ZrSrTeO₆ (space group No. 163) | r²SCAN | n(Zr 4d) per atom summed over filled states 1.7 | Zr 4d-band center vs. VBM (occupied states) -2.65 eV | n(Te 5s) per atom summed over filled states 0.7 | Te 5s-band center vs. VBM (occupied states) -8.54 eV | n(Te 5p) per atom summed over filled states 1.2 | Te 5p-band center vs. VBM (occupied states) -4.76 eV
RuMgNd₄ (space group No. 216) | r²SCAN | 450 nm reflectance 60 % | 550 nm reflectance 58 % | 633 nm reflectance 57 % | 650 nm reflectance 57 %
Pu(HPO3)2 (space group P-3m1) | r²SCAN+rVV10 shifted to the HSE06 gap | long-wavelength refractive index 1.72 | electronic contribution to the dielectric constant 2.95 | n(589 nm) 1.74 | long-wavelength birefringence 0.106 | birefringence at a wavelength of 589 nm 0.118 | V-number 36
TaRh2Pt4 (space group C2/m) | r²SCAN | ε1 at 633 nm -13 | absorptive part ε2 of the complex permittivity for 633 nm light 32
Ba₄RbSb₃O (space group No. 140) | r²SCAN+rVV10 | Vzz(Rb) 4.33 ×10²¹ V/m² | Rb quadrupolar asymmetry parameter ηQ 0.00 | absolute value of the nuclear quadrupole coupling constant of rubidium 14.0 MHz | highest ν_NQR(Rb) 6.99 MHz | Vzz(Ba) -7.65 ×10²¹ V/m² | Ba quadrupolar asymmetry parameter ηQ 0.94
SnKRbSe₂S (space group No. 2) | r²SCAN+rVV10 | me* at 15° from [011̄] 0.38 mₑ | me* at 20° from [11̄1̄] 0.45 mₑ | me* at 15° from [101] 0.55 mₑ
LiNa₂BN₂ (space group No. 12) | HSE06 | computed band-gap energy 3.10 eV
SnAl₂Pt₂RhY₃ (space group No. 38) | r²SCAN | Vzz(Rh) 5.00 ×10²¹ V/m² | Rh quadrupolar asymmetry parameter ηQ 0.95 | Vzz(Al) 1.13 ×10²¹ V/m² | Al quadrupolar asymmetry parameter ηQ 0.77 | absolute value of the nuclear quadrupole coupling constant of aluminum 4.01 MHz | highest ν_NQR(Al) 1.10 MHz
Cs2NaAs7 (space group P21/c) | r²SCAN+rVV10 | mean atomic volume 32.4 A^3/atom; vs lab value: volume 32.60 Å³/atom (200 K, diffraction)
CaSnO₃ (calcium metastannate) (space group No. 74) | r²SCAN | me* along a 0.34 mₑ | electron effective mass along b 0.38 mₑ | electron m* (∥ c) 0.46 mₑ
La₄GeSbS₂ (space group No. 10) | r²SCAN+rVV10 | electronic density of states at the Fermi level N(EF) 0.30 per eV per atom
MgAg2Au9 (space group P4/mmm) | r²SCAN | electronic density of states at the Fermi level N(EF) 0.27 per eV per atom
MnMgCsCl₆ (space group No. 5) | HSE06 | max. abs. magnetic moment per Mn atom (within atomic spheres) 3.75 μ_B
CuTbCaSe₃ (space group No. 63) | r²SCAN (remark: 4f levels left out) | energy above the ground-state hull 0.0 meV atom⁻¹ | theoretical density 5.92 g/cm3
KCrSnO4 (space group Pm) | r²SCAN+U shifted to the HSE06 gap | E_onset (direct absorption, α = 1/μm) 4.87 eV | computed absorption onset energy minus bandgap 0.64 eV | E_onset (direct absorption, α = 10/μm) 5.17 eV | direct absorption coefficient at 589 nm 0.00 per μm | ideal solar cell efficiency η (thickness L = 0.5 μm, direct absorption) 0.0 %
Pt₂RhNb (space group No. 123) | r²SCAN | interband part of Im ε(ω) at a photon energy of 3 eV 41 | interband part of Im ε(ω) at a photon energy of 5 eV 8.4